Calculated properties

As$_{2}$Se$_{3}$ [#164], +0.8% (0001) biaxial strain
functional: rVV10
minimum optical phonon frequency ω$_{min}$ at the Γ point (imaginary modes negative): 15.35 cm⁻¹

HfTa$_{2}$WC$_{4}$ [#25]
functional: GGA-PBEsol
Debye temperature from elastic constants: 574.4 K

Zr$_{6}$PdSb [#200]
functional: GGA-PBEsol
atomic volume: 20.5 Å^3/atom

BaSrPtBr [P21/m], on the lattice of BaSrPtI
functional: r²SCAN
calculated band gap E$_{g}$: 0.00 eV

SrMg2Bi2 [I4/mmm], -1% biaxial strain in the (001) plane
functional: HSE
calculated band gap E$_{g}$: 0.51 eV

wurtzite BP, +1% uniaxial strain parallel to [11$\bar{2}$0]
functional: GGA-PBEsol
minimum optical phonon frequency ω$_{min}$ at the Γ point (imaginary modes negative): 208.6 cm⁻¹
average lattice thermal conductivity at 300 K: 408.2 W/m·K
in-plane (⊥ c) lattice thermal conductivity at 300 K: 432.3 W/m·K
lattice contribution to the c-axis thermal conductivity at 300 K: 360.1 W/m·K
directionally averaged lattice thermal conductivity at 300 K without isotope scattering: 443.4 W/m·K
experiment: unstrained BP (F-43m): thermal conductivity 350 W/(m K) (300 K), thermal conductivity 490 W/(m K)

SrSi$_{2}$ [#129]
functional: SevenNet-0 (machine-learned potential)
atomic volume: 23.1 Å^3/atom
experiment: SrSi2 (P4132): volume 23.26 Å³/atom (diffraction)

Ba$_{2}$LuPO$_{6}$ [#225]
functional: MACE-MPA-0 (machine-learned potential)
atomic volume: 12.8 Å^3/atom

NiSe$_{2}$ [#164], -1.2% (0001) biaxial strain
functional: PBEsol+DMFT
largest persistent d-electron local moment in the paramagnet: 0.082 μ_B
maximum instantaneous local moment of a d shell: 1.084 μ_B
quasi-particle mass in units of the bare band mass: 1.137

Ta$_{3}$CrMo$_{2}$Co$_{3}$Pt$_{3}$ [#2]
functional: GGA-PBEsol
B$_{0}$: 264 GPa

Pb3CdSTe3 [R3m]
functional: GGA-PBEsol
remark: doubtful
mean clamped-ion dielectric constant: 24.50
static refractive index n(0) averaged over directions: 4.950

SbP$_{3}$ [#146]
functional: HSE
calculated E$_{g}$ (direct): 1.465 eV

In2SSe2 [C2/m]
functional: PET-MAD-S 1.6 (machine-learned potential)
B$_{0}$: 39 GPa

Sr$_{2}$K$_{2}$NiO$_{2}$Se$_{2}$ [#139]
functional: HSE
magnetization M: 0.22 Bohr magnetons per atom

Li2TaNbO6 [Amm2], +0.5% biaxial strain in the (001) plane
functional: HSE
calculated band gap E$_{g}$: 5.05 eV

full-Heusler Co$_{2}$FeAl, uniaxial strain ∥ [111]: +1.5%, transverse dimensions constant
functional: GGA-PBEsol
DOS near E$_{F}$ (about ±0.2 eV): 0.277 states/eV per atom
mean Fermi speed: 6.032 10⁵ m/s
spin polarization near the Fermi level: 58.02 %
largest on-site spin moment: 2.747 μ_B
E(ε) − E(0): 3.078 meV atom⁻¹
axial stress under uniaxial loading (tensile positive): 5.760 GPa
experiment: CoFe0.5Al0.5 (Pm-3m): ordered moment 2.68 μB (film, 10 nm, for Fe, 300 K, XMCD sum rules)

Zn$_{2}$Ga$_{3}$InO$_{8}$ [#166]
functional: GGA-PBEsol
minimum optical phonon frequency ω$_{min}$ at the Γ point (imaginary modes negative): 100.8 cm⁻¹
mean clamped-ion dielectric constant: 4.417
static refractive index n(0) averaged over directions: 2.102
refractive index difference n$_{e}$ − n$_{o}$: 0.035

AuCuHgGeS$_{4}$ [#82]
functional: HISS+SOC
calculated band gap E$_{g}$: 1.21 eV

Cu2SnGeP4 [I-4]
functional: MACE-MPA-0 (machine-learned potential)
polycrystalline shear modulus in the Voigt-Reuss-Hill approximation: 24.15 GPa
polycrystalline Young's modulus (Hill): 64.46 GPa
elastic tensor component C$_{11}$: 81.95 GPa
elastic tensor component C$_{12}$: 57.16 GPa
elastic tensor component C$_{13}$: 53.60 GPa
elastic tensor component C$_{33}$: 92.00 GPa

Mg$_{2}$Sc$_{2}$Ni [#139], +2% (001) biaxial strain
functional: MACE-MPA-0 (machine-learned potential)
minimum optical phonon frequency ω$_{min}$ at the Γ point (imaginary modes negative): 93.06 cm⁻¹

BiSc$_{3}$S$_{2}$Te$_{4}$ [#160]
functional: HSE06+D3(BJ)
effective mass of electrons: 0.60 m_0

SrClBr [#166], -0.5% (11$\bar{2}$0) biaxial strain
functional: GGA-PBEsol
calculated band gap E$_{g}$: 4.61 eV

Sr2Ag2S2Se [C2/m]
functional: GGA-PBEsol
remark: doubtful
hole effective mass (harmonic mean over directions): 0.761 m_0

Cd$_{4}$LaY [#216]
functional: r²SCAN
calculated band gap E$_{g}$: 0.00 eV